{"formula": "monoclinic KLiSi2O5", "sg": "P21", "xc": "r2SCAN", "volume [Å³ per atom]": 13.1, "observed": "volume = 12.99 Å³/atom (150 K, diffraction)"}
{"formula": "3R-molybdenum diselenide", "sg": "R3m", "xc": "optB86b-vdW", "formation energy [eV per atom]": -0.68, "observed": "MoSe2 (P63/mmc): formation enthalpy = -234.2 kJ/mol, or -0.8091 eV/atom (powder, 298.15 K, fluorine-combustion calorimetry)"}
{"formula": "rhombohedral Ti2W4Al2C5", "sg": "R3m", "xc": "r2SCAN", "volume [Å³ per atom]": 11.6}
{"formula": "rhombohedral Ba2MgB6O12", "sg": "R-3", "xc": "r2SCAN", "density [g/cm³]": 3.84, "energy above competing phases [meV/atom]": -4, "cohesive energy [eV/atom]": 6.53}
{"formula": "calcite-type InBO3", "sg": "R-3c", "xc": "r2SCAN, averaged at 300 K", "mean hole mass [mₑ]": 1.78}
{"formula": "monoclinic Pb7ZnI16", "sg": "C2/m", "xc": "rev-vdW-DF2", "magnetic moment [μB per atom]": 0.00}
{"formula": "cubic Ta2MoSn", "sg": "Fm-3m", "xc": "r2SCAN+rVV10", "magnetic moment [μB per atom]": 0.00}
{"formula": "Ca6TeO6(O2)3", "sg": "R-3", "xc": "HSE06", "calculated least direct gap [eV]": 4.06}